First-principles data

Compound	Space group	Case	measured	Method	Remark	Result
orthorhombic Cu<sub>2</sub>In	Cmcm, No. 63	+0.5% biaxial strain in the (001) plane	-	HSE06	-	min. optical phonon freq. at Γ (imag. as negative) 72.09 cm-1
RhPtAl2	Pmmm	-	-	GGA-PBEsol	without LO-TO splitting	highest-frequency Γ mode without LO–TO splitting 395 cm-1
MgSnAs2	Pna21	-	-	GGA-PBEsol	-	min. optical phonon freq. at Γ (imag. as negative) 41.80 cm-1
monoclinic ordered CuIn<sub>0.5</sub>Al<sub>0.5</sub>O<sub>2</sub>	C2/m, No. 12	-	-	GW (G0W0 from HSE06)	-	calculated minimum direct band gap 3.145 eV
chalcopyrite zinc germanium nitride	-	-	-	r²SCAN	-	min. optical phonon freq. at Γ (imag. as negative) 170.9 cm-1
tetragonal YHf<sub>2</sub>N<sub>3</sub>	I4/mmm, No. 139	-	-	PET-MAD-S 1.6 (machine-learned potential)	-	min. optical phonon freq. at Γ (imag. as negative) 120.5 cm-1
trigonal Zr<sub>2</sub>PtS<sub>4</sub>Se<sub>2</sub>	P3m1, No. 156	-	-	HSE06+D3(BJ)	-	calculated minimum direct band gap 1.308 eV; hole effective mass (harmonic mean over directions) 0.646 m0; Voigt–Reuss–Hill shear modulus 35.85 GPa; Hill-averaged Young's modulus 87.08 GPa; elastic stiffness coefficient c<sub>11</sub> 162.4 GPa; elastic stiffness coefficient c<sub>12</sub> 36.72 GPa
Ba2AgSbO6	I4/m	-	-	SevenNet-l3i5 (machine-learned potential)	without LO-TO splitting	highest-frequency Γ mode without LO–TO splitting 597 cm-1
trigonal InAl<sub>3</sub>P<sub>3</sub>Bi	P3m1, No. 156	at 4.5 GPa	-	LDA	-	atomic volume 22.2 Å3/atom
cubic La<sub>3</sub>ScS	Pm-3m, No. 221	-	-	GGA-PBEsol	-	bulk modulus 51 GPa
monoclinic NaSe<sub>2</sub>F<sub>2</sub>	C2/m, No. 12	-	-	LDA	-	θ<sub>D</sub>^el 244.5 K
tetragonal Zr<sub>2</sub>TiAuN	P4/mmm, No. 123	-	-	AM05	-	magnetization M 0.12 μB per atom
rhombohedral ordered Ga<sub>0.75</sub>In<sub>0.25</sub>N	R3m, No. 160	-	-	r2SCAN+D3(BJ)-ATM	-	min. optical phonon freq. at Γ (imag. as negative) 75.71 cm-1
Rh2GaGe	Fm-3m	-	-	HSE06	-	density of states N(E) averaged over approximately E<sub>F</sub> ± 0.2 eV 0.765 states/eV per atom; mean Fermi velocity ⟨v<sub>F</sub>⟩ 3.209 10⁵ m/s; elastic stiffness coefficient c<sub>11</sub> 51.75 GPa; elastic stiffness coefficient c<sub>12</sub> 283.6 GPa; elastic stiffness coefficient c<sub>44</sub> 34.80 GPa
Sn4ZnTe5	I4	-	-	GGA-PBEsol	-	density of states N(E) averaged over approximately E<sub>F</sub> ± 0.2 eV 0.143 states/eV per atom; Voigt–Reuss–Hill shear modulus 20.57 GPa; Hill-averaged Young's modulus 53.40 GPa; elastic stiffness coefficient c<sub>11</sub> 94.77 GPa; elastic stiffness coefficient c<sub>12</sub> 42.10 GPa; elastic stiffness coefficient c<sub>13</sub> 6.39 GPa
tetragonal iron(II) oxide	P4<sub>2</sub>/mmc, No. 131	-	-	HSE06	not the ground state; doubtful: it relaxed to a cell whose proportions differ from the given one's by over 8%	calculated VBM–CBM gap 1.33 eV
scheelite-type barium tungstate	-	+2% biaxial strain in the (001) plane	unstrained BaWO4 (scheelite, I41/a): highest zone-centre phonon = 926 cm⁻¹ (single crystal, 300 K, Raman scattering)	GGA-PBEsol	without LO-TO splitting	highest-frequency Γ mode without LO–TO splitting 913 cm-1
orthorhombic Ga<sub>2</sub>AlPSb<sub>2</sub>	Imm2, No. 44	-	-	PBEsol+D3(BJ)	doubtful: the gap is so narrow that the bands may be inverted	hole effective mass (harmonic mean over directions) 0.077 m0
tetragonal BaFe<sub>2</sub>C<sub>2</sub>	I4/mmm, No. 139	-	-	SOGGA	-	bulk modulus 134 GPa
rhombohedral Hf<sub>2</sub>W<sub>3</sub>Pt	R-3m, No. 166	-	-	HSE06	-	calculated VBM–CBM gap 0.00 eV
trigonal CSi<sub>3</sub>	P3m1, No. 156	-	-	SevenNet-l3i5 (machine-learned potential)	doubtful: it relaxed to a cell whose proportions differ from the given one's by over 8%	atomic volume 14.4 Å3/atom
Zr7TiN4	Imm2	-	-	GGA-PBEsol	-	heat of formation -1.37 eV/atom
tetragonal RbAg<sub>2</sub>CuS<sub>2</sub>	I4/mmm, No. 139	on the lattice of RbNa2CuS2	-	r²SCAN	without LO-TO splitting	highest-frequency Γ mode without LO–TO splitting 374 cm-1
chalcopyrite cadmium silicon arsenide	-	-	band gap = 1.55 eV (chalcopyrite, at Γ)	HSE06	-	calculated VBM–CBM gap 1.46 eV